Simulation summary

We ran optB86b-vdW on CdSb-type zinc monoantimonide and found that its formation energy per atom is -0.01 eV per atom. When it is measured, the formation enthalpy is -3.5 kcal/mol, or -0.0759 eV/atom (298 K).
When Sn$_{2}$Sr$_{5}$Sb (space group I4/mcm, No. 140) is calculated with r²SCAN, the formation energy per atom is -0.91 eV per atom.
We ran r²SCANh on C15 ZrV2 (space group Fd-3m) and found that its formation energy per atom is -0.02 eV per atom.
When spinel LiTi2O4 (space group Fd-3m) is calculated with HSE06+D3, the formation energy per atom is -3.00 eV per atom.
When Al$_{3}$Fe$_{2}$Mn (space group Pmmm, No. 47) is calculated with r²SCAN, the formation energy per atom is -0.27 eV per atom.
We ran r²SCAN on Zn$_{3}$La$_{3}$Ca$_{2}$ (space group Immm, No. 71) and found that its formation energy per atom is -0.20 eV per atom.
We ran r²SCAN+rVV10 on BiAuBa$_{4}$I$_{2}$ (space group P2/m, No. 10) and found that its formation energy per atom is -1.35 eV per atom.
When Sn$_{7}$Ru$_{3}$ (space group Im-3m, No. 229) is calculated with LAK, the formation energy per atom is -0.04 eV per atom.
When Ba12P5N2 (space group C2/m) is calculated with r²SCAN+rVV10, the formation energy per atom is -0.98 eV per atom.
We ran r²SCAN+rVV10 on PaMgK$_{2}$S$_{4}$ (space group P2/m, No. 10) and found that its formation energy per atom is -1.74 eV per atom.
When diantimony pentoxide (space group C2/c, No. 15) is calculated with revTPSS, the formation energy per atom is -1.30 eV per atom. Experimentally, it has a formation enthalpy of -971.9 kJ/mol (298 K, Barin thermochemical tables).
We ran PBE0 on Fe2P-type Pt$_{2}$Ge (space group P-62m, No. 189) and found that its formation energy per atom is -0.54 eV per atom.
We ran r²SCAN0 on barium tetratitanate (space group Pmmn, No. 59) and found that its formation energy per atom is -3.43 eV per atom.
We ran MS2 on L21 SnHfNi$_{2}$ and found that its formation energy per atom is -0.50 eV per atom.
We ran r²SCAN+U on Cr$_{3}$Sr$_{4}$O$_{10}$ (space group Cmce, No. 64) and found that its formation energy per atom is -2.71 eV per atom.
When Y3Al2Si2 (space group Immm) is calculated with r²SCAN, the formation energy per atom is -0.73 eV per atom.